Calculated properties

PET-OMat-S+D3(BJ) (machine-learned potential) predicts that lithium strontium titanium hydride (LiSrTiH₆) [#216] has a volume of 12 Å³ per atom.
PBE gives a 2D sheet of Cd₂AsI a lowest optical phonon at the zone centre (negative if imaginary) of 32.65 cm⁻¹.
PBEsol gives a sheet of SnMoSe4 (on the lattice of SnMoS4) a work function of 5.1 eV.
r2SCAN predicts that tungsten titanium oxide (WTiO₄) [#31] (+2.4% shear, axes [010] and [001]) (remark: doubtful: the average over energy may be far from the value at the Fermi level itself, and can even change the other way) has a density of states within about 0.4 eV of the Fermi level of 0.402 states/eV per atom.
GFN1-xTB (tight binding) predicts that CoNiSi4 [P4/mmm] (-1.6% uniaxial strain along [100]) has an energy relative to the unstrained cell of 0.587 meV/atom and a uniaxial stress, positive in tension of -1.286 GPa.
GLLB-SC gives MgZnO2 [P3m1] (-1% uniaxial strain along [1-100]) a calculated band gap of 3.8 eV. When Mg0.5Zn0.5O (alloy) is measured, the band gap is 4.5 eV (film, metastable solid solution).
revPBE+D3(BJ) gives Ga₄P₃As [#8] (+1.5% uniaxial strain parallel to [010]) a calculated smallest direct gap of 1.235 eV.
PBE gives LuTiSeO₆ [#149] (using the LuTiSO₆ cell parameters) a mean distance to the nearest neighbour of 1.929 Å and a mean distance from the Se site to its 6 nearest neighbours of 1.891 Å.
r²SCAN+rVV10 predicts that B3 AlSb has a volume of 29 Å³ per atom. In the lab, it shows a volume of 28.86 Å³/atom (diffraction).
HSE06@PBE gives cubic BaSnO₃ a calculated smallest direct gap of 2.509 eV. Experiment gives it a smallest direct gap of 3.1 eV (cubic perovskite, single crystal, optical transmission).
WC predicts that BeCdSSe [#160] has a hole mass (harmonic mean over directions) of 0.379 m_e.
MACE-MPA-0 (machine-learned potential) predicts that Ge₂GaSbTe₅ [#160] (remark: doubtful: it includes the strain energy of another functional's geometry) has an energy of formation of -0.1 eV per atom.
PBEsol gives gallium aluminum nitride (GaAlN₂) [#156] (at p = 2.5 GPa) a volume of 11 Å³ per atom.
HSE06 predicts that KNbO3 [Pm-3m] (on the lattice of RbNbO3) has a calculated smallest direct gap of 3.173 eV.
r2SCAN predicts that Sc₂BN₃ [#156] has a density of 3.312 g/cm³, a mean distance to the nearest neighbour of 1.827 Å, a lattice constant a of 3.318 Å, a lattice constant c of 15.02 Å and a mean distance from the Sc site to its 4 nearest neighbours of 2.056 Å.
LDA predicts that PbSnBi2 [R3m] has a volume of 31 Å³ per atom.
revPBE predicts that cadmium tin oxide (CdSn₃O₄) [#99] (remark: doubtful: it includes the strain energy of another functional's geometry) has an energy of formation of -1.0 eV per atom.
PET-OMat-S (machine-learned potential) predicts that a 2D sheet of vanadium tin selenide (VSnSe₄) (+1.5% equibiaxial in-plane strain) has an energy relative to the unstrained cell of 3.692 meV/atom and a mean in-plane stress, positive in tension of 0.956 N/m.
PET-OMat-S (machine-learned potential) predicts that pyrophanite (MnTiO₃) (-1.5% (0001) biaxial strain) has a volume of 11 Å³ per atom. When unstrained MnTiO3 (R-3) is measured, the volume is 10.89 Å³/atom (diffraction).
r2SCAN predicts that Ba2ZrPbO6 [I4/m] (+1.6% biaxial strain in the (001) plane, other dimensions held) has an energy relative to the unstrained cell of 7.148 meV/atom and a mean in-plane stress, positive in tension of 4.875 GPa.
WC gives the Pt-Pd-Zn compound PtPdZn₂ [#47] an energy of formation of -0.6 eV per atom.
rev-vdW-DF2 gives BaGa2H2 [P-3m1] (+3% uniaxial strain along [0001]) a density of states within about 0.2 eV of the Fermi level of 0.067 states/eV per atom, an energy relative to the unstrained cell of 2.427 meV/atom and a uniaxial stress, positive in tension of 1.559 GPa.
PBE gives tungsten oxide (W₃O₈) [#65] (-1.5% (001) biaxial strain) a density of states within about 0.4 eV of the Fermi level of 0.306 states/eV per atom, an energy relative to the unstrained cell of 12.30 meV/atom and a mean in-plane stress, positive in tension of -11.41 GPa.
r2SCAN gives ZrSiC₂ [#160] (+2.25% uniaxial strain parallel to [0001]) (remark: doubtful) a static permittivity of 19.
LDA gives barium strontium fluoride (BaSrF₄) [#129] a volume of 17 Å³ per atom.
r2SCAN gives In₂CN [#166] an energy of formation of 0.7 eV per atom.
PET-OMat-S (machine-learned potential) predicts that the Y-Ni compound YNi [#221] has a volume of 19 Å³ per atom. In the lab, YNi (Pnma) shows a volume of 20.34 Å³/atom (diffraction).
PBEsol predicts that the Ag-Cu-Sn compound Ag₂CuSn [#11] (+1% (001) biaxial strain) has a density of states within about 0.2 eV of the Fermi level of 0.251 states/eV per atom, an energy relative to the unstrained cell of 0.566 meV/atom and a mean in-plane stress, positive in tension of 0.534 GPa.
PBEsol gives rock-salt SnAs [Fm-3m] (at 3 GPa) a lattice constant a of 5.644 Å, a density of 7.152 g/cm³, a mean distance to the nearest neighbour of 2.822 Å, a shortest distance from Sn to its first shell of neighbours of 2.822 Å, a longest distance from Sn to its first shell of neighbours of 2.822 Å and a change in volume of -3.685 %. Experimentally, SnAs (rock salt, Fm-3m) at ambient pressure has a = 5.7 Å.
PBE gives aluminum gallium tungsten oxide (Al₃Ga₃WO₁₂) [#146] (at p = 3 GPa) a volume of 10 Å³ per atom.
PBE predicts that SiC [#194] has a volume of 8 Å³ per atom. When SiC (R3m) is measured, the volume is 10.35 Å³/atom (diffraction).
PBE gives SnGeSi₆ [#160] (+1.2% (0001) biaxial strain) a strain normal to the (0001) plane of -0.517 %.